Simulation summary

BaCClNTe [No. 11], +2.4% biaxial strain parallel to (100), zero out-of-plane strain | PW91 | computed band gap 2.90 eV
Ti-Ta-Ni-Al compound TiTaNiAl9 [No. 42] | revTPSS | computed band gap 0.00 eV
AsP3Rh6Sc [No. 174] | PBE | computed band gap 0.00 eV
ordered GeS0.5Se0.5 [No. 31] | HSE06@PBE | computed band gap 1.34 eV [observed: GeS0.5Se0.5 (alloy, Pnma): band gap 1.38 eV (polarised absorption and photoreflectance)]